Mg₂YSi₂ (P4/mmm), (001) in-plane biaxial strain of +1.6%, no out-of-plane cell relaxation by HSE06 hybrid DFT → calculated band gap 0.00 eV
CdAlGaSe₂Te₂ (C2) by MACE-MPA-0 (machine-learned potential) → energy of formation -0.59 eV per atom
CoCu₂In (P4/mmm), cell parameters taken from PdCu₂In by r2SCAN meta-GGA → mean distance to the nearest neighbour 2.732 Å, mean distance from the Co site to its 12 nearest neighbours 2.740 Å
V₂GaC (R3̄m) by r2SCAN meta-GGA → resistivity from phonons at 300 K (in the basal plane) 24.85 μΩ cm, resistivity from phonons at 300 K (along c) 24.63 μΩ cm, electron-phonon coupling constant λ 0.405, electrons' mean free path at 300 K 5.274 nm
Cs₄Au₃Ag (Pmm2) by DFT (PBEsol) → volume 38.6 Å³ per atom
TaVGe (I4/mmm) by MACE-MPA-0 (machine-learned potential) → shear modulus (Hill average) 86.49 GPa, Young's modulus (Hill average) 226.3 GPa, energy relative to the P4/nmm structure 8.06 meV/atom, Poisson's ratio (Hill average) 0.308
ScZrGa (I4mm), on the lattice of ScZrAl by r2SCAN meta-GGA (remark: without LO-TO splitting) → top optical phonon 207 cm⁻¹
WPt5 (R32) by vdW-DF-cx (remark: doubtful: it includes the strain energy of another functional's geometry) → energy of formation -0.17 eV per atom
WPd₂ (Immm) by optB88-vdW → density of states within about 0.2 eV of the Fermi level 0.611 states/eV per atom, mean Fermi velocity 4.795 10⁵ m/s, Drude plasma energy (mean over directions) 5.348 eV, resistivity times mean free path, ρλ (mean over directions) 9.748 10⁻¹⁶ Ω m²
F (Fmmm), under an applied pressure of 2 GPa by RS-DDH → calculated smallest direct gap 10.03 eV
3R-Lu₂CCl₂, under an applied pressure of 4.5 GPa by r2SCAN+D3(BJ) → lattice constant a 3.525 Å, lattice constant c 25.83 Å, density 7.758 g/cm³, mean distance to the nearest neighbour 2.505 Å, shortest distance from C to its first shell of neighbours 2.406 Å, longest distance from C to its first shell of neighbours 2.406 Å [lab value: Lu2CCl2 (3R, R-3m) at ambient pressure: a = 3.602, c = 27.16 Å]
SiO₂ (Pna2₁) by DFT (PBEsol) (remark: without LO-TO splitting) → top optical phonon 1184 cm⁻¹ [lab value: SiO2 (rutile (stishovite), P42/mnm): highest zone-centre phonon = 967 cm⁻¹ (Raman scattering)]
RbLiZnS₂ (C2/c), (100) in-plane biaxial strain of +4.5%, no out-of-plane cell relaxation by r2SCAN meta-GGA → static permittivity 11.2
CaRuSn (P4/nmm) by HSE06 hybrid DFT → energy of formation -0.47 eV per atom
Ti4InAlC2 (P-6m2) by OFR2 → density of states within about 0.2 eV of the Fermi level 0.321 states/eV per atom
Hf₅Pt₃ (P4̄m2), uniaxial strain ε = +3% along [001] by r2SCAN meta-GGA (remark: without LO-TO splitting) → top optical phonon 233 cm⁻¹
ZrSn3S4Se4 (P3m1) by r2SCAN+D3(BJ) → lowest optical phonon at the zone centre (negative if imaginary) 55.58 cm⁻¹
LiCd₂GaS₄ (I4̄2m), (001) biaxial strain, ε = +1.5% by r2SCAN meta-GGA → volume 22.9 Å³ per atom
ZrCu₂Ge₂ (I4/mmm) by DFT-LDA → energy of formation -0.36 eV per atom
Cu2AlBSe4 (I-4) by HSE06 hybrid DFT → calculated band gap 2.65 eV
RbHS (R3m) by r2SCAN meta-GGA → calculated smallest direct gap 3.676 eV
HfZr2N (C2) by MS-PBEl → volume 17.9 Å³ per atom
SnVGe2 (Pmc21) by DFT (PBEsol) → density 6.585 g/cm³, mean distance to the nearest neighbour 2.534 Å, lattice constant a 2.810 Å, lattice constant b 8.751 Å, lattice constant c 6.459 Å, mean distance from the V site to its 4 nearest neighbours 2.493 Å
WMoSe₄ (Cm) by PET-OMAD-S+D3(BJ) (machine-learned potential) → lowest optical phonon at the zone centre (negative if imaginary) 106.5 cm⁻¹